First-principles data

formula	symmetry	system	experimental value	method	remark	calculated direct band gap [eV]
As2O5	Fdd2	-1.2% biaxial strain in the (100) plane	-	HSE06@PBE	-	4.050
In<sub>2</sub>GaAlO<sub>6</sub>	R3	[0001] axis strained by +2.25%, remaining dimensions unchanged	-	DFT (PBE)	-	1.855
ScGe2NbO6	Amm2	-3% biaxial strain in the (001) plane	-	hybrid DFT (HSE06)	-	4.068
In2GaP3	I-4m2	-	-	DFT-LDA	-	0.792
LaPb2TaO6	C2/m	-	-	DFT (PBE)	-	1.961
Ba3WO6	R-3	+1.6% biaxial strain in the (0001) plane	-	BLYP	-	3.066
Y<sub>2</sub>Sc<sub>4</sub>GaN<sub>7</sub>	R3m	at the lattice parameters of Y<sub>2</sub>Sc<sub>4</sub>InN<sub>7</sub>	-	DFT (PBEsol)	-	0.924
GeSi<sub>3</sub>O<sub>8</sub>	C2	(001) plane strained biaxially by +2.4%, remaining dimensions unchanged	-	SCAN	-	5.357
KLiNb2O6	C2	+2.4% biaxial strain in the (001) plane, other dimensions held	-	DFT (r2SCAN)	-	3.748
15R-SiC	R3m	(0001) in-plane biaxial strain of +1%	unstrained SiC (3C, F-43m): smallest direct gap = 6.0 eV (298 K)	hybrid DFT (HSE06)	-	4.284
BaSrTi2O6	Fm-3m	-	BaSrTi2O6 (alloy, Pm-3m): smallest direct gap = 3.96 eV (film, optical transmittance)	hybrid DFT (HSE06)	-	3.121
Al<sub>5</sub>PAs<sub>4</sub>	R3m	(0001) in-plane biaxial strain of +1%	-	vdW-DF-cx	-	1.900
cubic BAs	-	(001) in-plane biaxial strain of -0.5%	unstrained BAs (F-43m): smallest direct gap = 4.12 eV (298 K, ellipsometry)	DFT (PBEsol)	-	3.186
HfZrSe<sub>4</sub>	P-4m2	-	-	GW (G0W0@LDA)	-	0.587
SnSSe	R3m	-0.8% uniaxial strain along [1-100]	-	PBE0@PBE	-	1.880
Li<sub>2</sub>TaNbO<sub>6</sub>	R3	P = 4 GPa	-	PBEsol0	-	5.865
SnGeSi<sub>4</sub>N<sub>8</sub>	Pm	-1.2% uniaxial strain parallel to [100]	-	PBE+D3	-	2.977
ZnSc<sub>2</sub>GeO<sub>6</sub>	I4/m	-	-	DFT (PBEsol)	-	1.825
W<sub>2</sub>SeTe<sub>3</sub>	P3m1	(0001) plane strained biaxially by -2.4%, remaining dimensions unchanged	-	HSE06@PBE	-	1.557
K<sub>3</sub>Ca<sub>2</sub>SbO<sub>6</sub>	Fddd	-1.2% uniaxial strain parallel to [010]	-	DFT-LDA	-	2.789
Pd<sub>3</sub>TeO<sub>6</sub>	R3	-	-	DFT (r2SCAN)	doubtful: the gap is so narrow that the bands may be crossed or inverted	0.153
BVO<sub>4</sub>	I-4	+1.6% uniaxial strain parallel to [110]	-	GW (G0W0@PBE)	-	5.263
Mg<sub>2</sub>Cd<sub>3</sub>O<sub>5</sub>	Imm2	-	-	DFT-LDA	-	0.417
zinc-blende SiGe	-	(001) in-plane biaxial strain of -0.75%	-	hybrid DFT (HSE06)	-	2.265
zinc-blende ZnSe	F-43m	-	band gap = 2.7 eV (p-type)	B3LYP	-	2.628
Sc<sub>2</sub>LuAlO<sub>6</sub>	P-6m2	P = 3 GPa	-	LAK	-	4.297
Cu3AgBr4	P-43m	+2% biaxial strain in the (001) plane	-	DFT (PBE)	-	0.350
Li<sub>2</sub>PbHfSe<sub>4</sub>	Pmm2	P = 2 GPa	-	DFT-LDA	-	0.407
PbZrS<sub>3</sub>	Pnma	-	-	DFT (PBE)	-	1.344
Ga<sub>2</sub>ScInO<sub>6</sub>	R3	(0001) in-plane biaxial strain of -1%	-	hybrid DFT (HSE06)	-	4.690
TaNbO5	Pm	+3% uniaxial strain along [001]	-	HSE06@PBE	-	4.567
Ba2TiSnO6	P4/mmm	+1.5% biaxial strain in the (001) plane	-	DFT (PBEsol)	-	2.021